Benchmark for Ag2VO2(PO4) (C2/m)

Volume: calculated: HSE 12.61 Å³/atom; GGA-PBE 13.02 Å³/atom; PET-MAD-S 1.6 (machine-learned potential) 12.26 Å³/atom; MACE-MPA-0 (machine-learned potential) 13.33 Å³/atom; GGA-PBEsol 12.19 Å³/atom; r²SCAN 12.2 Å³/atom; r2SCAN+rVV10 11.91 Å³/atom | lab: 12.33 Å³/atom (diffraction)